{"compound": "indium monoantimonide (InSb)", "space_group": "F-43m, cubic", "system": "on the lattice of GaSb", "method": "PBE0", "theoretical minimum direct band gap [eV]": 2.198, "lab value": "unstrained InSb (sphalerite, F-43m): band gap 0.18 eV (at Γ)"}
{"compound": "Lu3CuS3Te2", "space_group": "P-62m", "method": "PET-OMAD-S (machine-learned potential)", "remark": "without LO-TO splitting", "highest-frequency Γ mode without LO–TO splitting [cm⁻¹]": 376}
{"compound": "cadmium mercury telluride (CdHg4Te5)", "space_group": "I-4m2, tetragonal", "method": "PW91", "formation energy per atom [eV/atom]": -0.28}
{"compound": "hafnium titanium vanadium oxide (HfTi2VO8)", "space_group": "P2, monoclinic", "system": "-1% uniaxial strain along [010]", "method": "PET-OMat-S (machine-learned potential)", "volume per atom [Å^3/atom]": 12.3}
{"compound": "SnMgGe2N4", "space_group": "Cm, monoclinic", "system": "+2.4% biaxial strain in the (001) plane", "method": "PET-MAD-S 1.6+D3(BJ) (machine-learned potential)", "volume per atom [Å^3/atom]": 13.6}
{"compound": "intermetallic Co2AuCu3Sn6", "space_group": "P312, trigonal", "system": "+1.2% uniaxial strain along [11-20]", "method": "MACE-MPA-0 (machine-learned potential)", "volume per atom [Å^3/atom]": 19.3}
{"compound": "thorium nickel germanide (ThNi2Ge2)", "space_group": "I4/mmm, tetragonal", "system": "+1.5% biaxial strain in the (001) plane, other dimensions held", "method": "SevenNet-l3i5 (machine-learned potential)", "min. optical phonon freq. at Γ (imag. as negative) [cm⁻¹]": -58.80}
{"compound": "sphalerite zinc monoselenide", "method": "PBEsol+D3(BJ)", "volume per atom [Å^3/atom]": 21.7, "lab value": "volume 22.76 Å³/atom (diffraction)"}